Formula  Space group  System  Method  Result  measured
Al2PdZn  No. 225  -  PET-OMAD-S (machine-learned potential)  E_form -0.35 eV per atom  -
SnTh  No. 221  -  r²SCAN  E_form -0.43 eV per atom  -
Sn2GeSi  P3m1  +0.75% biaxial strain in the (0001) plane  PBEsol  calculated band gap 0.00 eV  -
O4SiSn  No. 82  -  PBEsol  static k value 5.0  -
LiNaSb2Se4  No. 8  -  PBEsol  mass density 5.035 g/cm³; average nearest-neighbour interatomic distance 2.646 Å; lattice parameter along the a axis 5.770 Å; lattice parameter b 5.735 Å; lattice parameter c 11.75 Å; lattice parameter β (conventional cell) 91.79 deg  -
Cr2I2OTe  No. 25  -  r2SCAN+rVV10  D(E) averaged from about 0.2 eV below to about 0.2 eV above EF 0.435 states/eV per atom; spin polarization around the Fermi energy 84.03 %; highest spin magnetic moment among all atomic sites 3.504 μB  -
Ni2V  No. 139  lattice parameters set to TaNi2 values  PET-OMat-S (machine-learned potential)  lowest zone-centre optic mode frequency (negative when imaginary) 144.1 cm-1  -
Mn2SeTe  No. 8  -  PBEsol  calculated band gap 0.77 eV  Mn2SeTe (alloy, P63mc): band gap = 2.7 eV (film, UV-visible optical transmission)
HSnPO3  -  sheet, +2.25% uniaxial strain in its plane, at right angles to a shortest lattice vector  r²SCAN  lattice parameter along the a axis 4.606 Å; lattice parameter b 6.385 Å; thickness between the outermost atoms 4.711 Å; minimum first-shell distance around Sn 2.112 Å; longest Sn–X distance (X = first-shell neighbor) 2.163 Å; in-plane transverse strain -0.101 %  -
ZrPtGe2  Pmc21  -  PBEsol  D(E) averaged from about 0.2 eV below to about 0.2 eV above EF 0.493 states/eV per atom  -
S4SnZr  No. 164  -  AM05  calculated band gap 0.69 eV  -
AlAsBiGa  No. 25  -  PBE  lowest zone-centre optic mode frequency (negative when imaginary) 53.91 cm-1  -
CdZnTiSe4  I-4  -3% biaxial strain in the (001) plane  PET-OMAD-S (machine-learned potential)  energy difference ΔE with respect to the unstrained lattice 8.261 meV/atom; half-trace of the in-plane stress tensor (compression negative) -1.784 GPa  -
FNa2PrTe2  No. 65  lattice parameters set to Na2ScTe2F values  PBE  net spin moment 0.33 Bohr magnetons per atom  -
bcc Ag  -  -  revPBE  average volume per atom 18.7 Å^3/atom  Ag (Fm-3m): volume = 17.05 Å³/atom (293 K, diffraction)
WZ InP  -  (11-20) plane strained biaxially by -1%  HSE06@PBE  calculated band gap 1.48 eV  InP (P63mc): band gap = 1.42 eV (nanostructure, 300 K, photoluminescence)